DFT (PBEsol) predicts that BeMg3S2SeTe (Cm) (-0.8% uniaxial strain along [010]) has a volume of 23 Å³ per atom.
rVV10+SOC gives CsTe4TlY2 (P-6m2) a volume of 37 Å³ per atom.
SevenNet-l3i5+D3(BJ) (machine-learned potential) gives Zn6S3Se2Te (P3m1) (-0.75% biaxial strain in the (0001) plane) a volume of 22 Å³ per atom.
DFT (PBEsol) predicts that CaLa2O6Ti (R3) (remark: doubtful) has a hole mass (harmonic mean over directions) of 2.345 m_e.
HISS predicts that Sc2TaAsO8 (Cmmm) has a transverse speed of sound in a polycrystal of 4.449 km/s and an elastic Debye temperature of 663.5 K.
SevenNet-0 (machine-learned potential) predicts that AlNb3Ru4 (I4/mmm) has an elastic constant C44 of 29.38 GPa, a Poisson's ratio (Hill average) of 0.432, a longitudinal speed of sound in a polycrystal of 5.114 km/s, a transverse speed of sound in a polycrystal of 1.770 km/s and an elastic Debye temperature of 240.1 K.
vdW-DF-cx gives AlCs2F6Na (Fm-3m) (remark: doubtful: it includes the strain energy of another functional's geometry) a formation energy of -3.2 eV per atom.
DFT (PBEsol) predicts that NbPt6V3Zn2 (I4mm) has a formation energy of -0.6 eV per atom.
PET-OMat-S (machine-learned potential) gives CuIn3La4 (Pmm2) (-1% uniaxial strain along [010]) a lowest optical phonon at the zone centre (negative if imaginary) of 20.03 cm⁻¹.
PET-OMat-S+D3(BJ) (machine-learned potential) gives BaCu2Te2 (I4/mmm) a lowest optical phonon at the zone centre (negative if imaginary) of 19.26 cm⁻¹.
DFT (PBEsol) gives Mg2S5Te2Zn5 (R3m) a shear modulus (Hill average) of 24.76 GPa, a Young's modulus (Hill average) of 65.45 GPa, an elastic constant C11 of 96.86 GPa, an elastic constant C12 of 46.24 GPa and an elastic constant C13 of 39.06 GPa.
WC predicts that L12 Ag3In (+0.5% uniaxial strain along [111]) (remark: doubtful: the k-mesh, or the interpolation on it, may be too coarse) has a lowest optical phonon at the zone centre (negative if imaginary) of 100.8 cm⁻¹.
SevenNet-l3i5 (machine-learned potential) gives Li2O4RhY (P2/m) a lowest optical phonon at the zone centre (negative if imaginary) of -112.7 cm⁻¹.
DFT (PBEsol) predicts that K2NiF4-type rubidium tetrafluorozincate (I4/mmm) has a volume of 17 Å³ per atom.
DFT (LDA) gives Mn3Co4Ge2 (P-3m1) (remark: doubtful: it includes the strain energy of another functional's geometry) a formation energy of -0.1 eV per atom.
DFT (r2SCAN) predicts that KRbS4Sc2 (P-6m2) (remark: without LO-TO splitting) has a highest zone-center phonon of 372 cm⁻¹.
rVV10 predicts that Nb2VZn (P4/mmm) has a formation energy of 0.0 eV per atom.
MS-B86bl gives Pt2Zr (I4/mmm) a density of states within about 0.2 eV of the Fermi level of 0.627 states/eV per atom and a mean Fermi velocity of 3.661 10⁵ m/s.
DFT (LDA) predicts that GeV (P2_13) has a density of states within about 0.4 eV of the Fermi level of 0.674 states/eV per atom.
MS-B86bl gives CaO8SeZr2 (Cmmm) a hole mass (harmonic mean over directions) of 2.711 m_e.
DFT (r2SCAN) gives CrNZr2 (R-3m) a density of 6.135 g/cm³, a mean distance to the nearest neighbour of 2.467 Å, a lattice constant a of 3.226 Å, a lattice constant c of 22.39 Å and a mean distance from the Cr site to its 12 nearest neighbours of 3.147 Å.
hybrid DFT (HSE06) predicts that LaIr2B2N (Fmmm) has a volume of 13 Å³ per atom.
DFT (r2SCAN) predicts that aluminum monoselenide (Pnnm) has a lowest optical phonon at the zone centre (negative if imaginary) of 57.81 cm⁻¹, a mean lattice thermal conductivity at 300 K of 8.701 W/(m K) and a mean lattice thermal conductivity at 300 K with a single isotope of each element of 9.053 W/(m K).
In experiments on unstrained NiSi (Pnma), the band gap is 0 eV (a metal, no gap). HISS gives MnP-type nickel monosilicide (Pnma) (+2.25% uniaxial strain along [010], other dimensions held) a calculated band gap of 0.0 eV.
DFT (LDA) predicts that CaMgSSe (Amm2) has a highest zone-centre vibration of the computed cell of 354.9 cm⁻¹.
DFT (PBEsol) gives AuGaTi (F-43m) a Poisson's ratio (Hill average) of 0.335, a longitudinal speed of sound in a polycrystal of 4.567 km/s, a transverse speed of sound in a polycrystal of 2.275 km/s and an elastic Debye temperature of 289.1 K.
PET-OMat-S (machine-learned potential) predicts that CNNbV (P-6m2) (remark: without LO-TO splitting) has a highest zone-center phonon of 624 cm⁻¹.
DFT (r2SCAN) gives TaRu5Si4 (P4/mmm) a formation energy of -0.6 eV per atom.
DFT (LDA) predicts that Ga2Pt3Sr (P6/mmm) has a volume of 18 Å³ per atom.
DFT (PBEsol) gives AlBPSb (P3m1) (remark: without LO-TO splitting) a highest zone-center phonon of 659 cm⁻¹.
hybrid DFT (HSE06) gives CdMg4Te5 (I-4m2) a calculated band gap of 2.8 eV.
DFT (r2SCAN) gives Co2CuNb3 (P-3m1) (-2% uniaxial strain along [11-20]) a mean transverse strain of 0.697 %.